1. CaZn₂P₂ in P-3m1, trigonal: PBEsol unit cell dimension a 3.987 Å, c-axis lattice parameter 6.732 Å, theoretical density 4.171 g cm⁻³, average nearest-neighbour interatomic distance 2.506 Å, shortest center-to-vertex distance in the Zn coordination polyhedron 2.408 Å, largest Zn–ligand distance in the first coordination shell 2.503 Å; vs experimental value: a = 4.038, c = 6.836 Å (diffraction)
2. BaFe₂Al₉ in P6/mmm, hexagonal: PBE unit cell dimension a 8.004 Å, c-axis lattice parameter 3.938 Å, theoretical density 3.738 g cm⁻³, average nearest-neighbour interatomic distance 2.537 Å, shortest center-to-vertex distance in the Fe coordination polyhedron 2.311 Å, largest Fe–ligand distance in the first coordination shell 2.551 Å; vs experimental value: a = 8.04 Å, density = 3.64 g/cm³ (single crystal, measured density)
3. Au₇GeSi in P3m1, trigonal: PW91 (remark: doubtful: it includes the strain energy of another functional's geometry) heat of formation 0.1 eV/atom
4. Ni₂Cu₃Al in Pm, monoclinic, under biaxial strain of +1.2% in the (001) plane: LDA mean density of states in a window of roughly ±0.4 eV centred on EF 0.758 states/eV per atom, spin polarization near EF -30.75 %, maximum site-projected spin moment 0.399 μB
5. Y2Bi2Se3Te3 in Cm, -4.5% biaxial strain in the (100) plane, other dimensions held: PBE0@PBE calculated minimum vertical band gap 1.905 eV
6. TiO2 in P3121, +3.6% biaxial strain in the (0001) plane, other dimensions held: GFN1-xTB (tight binding) strain energy 16.10 meV atom⁻¹, mean biaxial stress (tension positive) 4.010 GPa
7. Au₄InBi in P-6m2, hexagonal: PBEsol mean density of states in a window of roughly ±0.2 eV centred on EF 0.387 states/eV per atom
8. ordered Sn₀.₂₅Si₀.₇₅ in P-4m2, tetragonal, +2.25% strain along [110], no Poisson relaxation: PET-OMat-S (machine-learned potential) (remark: without LO-TO splitting) highest-frequency Γ mode without LO–TO splitting 432 cm-1
9. iron palladium in P6₃/mmc, hexagonal, under biaxial strain of -1% in the (0001) plane: PBEsol magnetization M 1.6 μ_B/atom; vs experimental value: unstrained Fe0.5Pd0.5 (alloy, Fm-3m): saturation moment per atom = 1.586 μB
10. alpha-aluminum(III) oxide in R-3c, rhombohedral: PBE theoretical density 3.851 g cm⁻³, average nearest-neighbour interatomic distance 1.876 Å, unit cell dimension a 4.815 Å, c-axis lattice parameter 13.14 Å, ⟨dNN⟩ (Al site, 6-fold coordination) 1.935 Å; vs experimental value: density = 3.9 g/cm³ (trigonal), a = 4.758, c = 12.991 Å (α)
11. sodium orthothioborate in C2/c, monoclinic: LDA cell volume per atom 19 Å^3/atom; vs experimental value: volume = 20.90 Å³/atom (diffraction)
12. zinc monoselenide: HSE06@PBE calculated minimum vertical band gap 2.370 eV; vs experimental value: band gap = 2.67 eV (cubic, 300 K)
13. WMoC2 in Pmm2, +3.38% shear strain between [100] and [010]: PBEsol average nearest-neighbour interatomic distance 2.157 Å, shortest center-to-vertex distance in the Mo coordination polyhedron 2.158 Å, largest Mo–ligand distance in the first coordination shell 2.221 Å
14. RuPdGe₂ in P2₁, monoclinic, under biaxial strain of +1.2% in the (001) plane: PBE calculated band-gap energy 0.0 eV
15. niobium trialuminide in Cmmm, orthorhombic: PBEsol cell volume per atom 16 Å^3/atom
16. CuSnO₂ in P4mm, tetragonal: r²SCAN+rVV10 mean density of states in a window of roughly ±0.2 eV centred on EF 0.298 states/eV per atom, average Fermi velocity 4.342 10⁵ m/s
17. La₃In in P6₃/mmc, hexagonal, under biaxial strain of -3.6% in the (10-10) plane: PET-OMat-S (machine-learned potential) strain energy 15.13 meV atom⁻¹, mean biaxial stress (tension positive) -2.200 GPa
18. Ta3WNbC5 in Imm2: WC mean density of states in a window of roughly ±0.2 eV centred on EF 0.376 states/eV per atom
19. WMoO6 in Amm2: LDA (remark: doubtful: the gap is so narrow that the bands may be crossed or inverted) calculated minimum vertical band gap 0.866 eV
20. NiAs-type MnN in P63/mmc: PBE (remark: not the ground state) magnetization M 1.1 μ_B/atom
21. GeSc2Se2Te2 in R3m: rev-vdW-DF2 cell volume per atom 27 Å^3/atom
22. NiWNb₂Mo₄ in P4/mmm, tetragonal, under biaxial strain of +1.5% in the (001) plane: PBE cell volume per atom 16 Å^3/atom
23. PbZn4Se5 in R3m: PBEsol harmonic average of the effective mass of holes over crystal directions 0.421 mₑ
24. orthorhombic PVO₄ in Cmcm, orthorhombic, ferromagnetic: LDA+U maximum site-projected spin moment 1.859 μB; vs experimental value: PVO4 (Cmcm): ordered moment = 0.8 μB (for V, at 2 K, by neutron diffraction, on a powder)
25. HfNbO₄ in P-4m2, tetragonal, +2% uniaxial deformation along [001]: PET-OMat-S (machine-learned potential) strain energy 2.953 meV atom⁻¹, uniaxial normal stress (compression negative) 4.138 GPa
26. ordered WS₀.₅Se₁.₅ in P-6m2, hexagonal, P-6m2 configuration, 20% heteroatomic pairs: GFN1-xTB (tight binding) E − E(P3m1 ordering) 2.333 meV atom⁻¹
27. Pd2NiF6 in Cmce: PBE+U cell volume per atom 14 Å^3/atom
28. Li₂ZnSnS₄ in I-42m, tetragonal, +0.75% uniaxial deformation along [100]: LDA strain energy 0.106 meV atom⁻¹, uniaxial normal stress (compression negative) 0.224 GPa
29. Hf₃Sn in Fm-3m, cubic: r²SCAN lowest ω_opt(Γ) (< 0 if imaginary) 91.73 cm-1
30. ordered Hf₁.₅Zr₀.₅N in Amm2, orthorhombic: r²SCAN mean density of states in a window of roughly ±0.2 eV centred on EF 0.402 states/eV per atom
31. Fe₅Ni in Cmmm, orthorhombic, under biaxial strain of +1.5% in the (001) plane, other dimensions fixed: PBE magnetization M 2.3 μ_B/atom
32. Zn₃S₂Se in Imm2, orthorhombic, under biaxial strain of -3% in the (010) plane: MACE-MPA-0 (machine-learned potential) strain energy 15.31 meV atom⁻¹, mean biaxial stress (tension positive) -3.875 GPa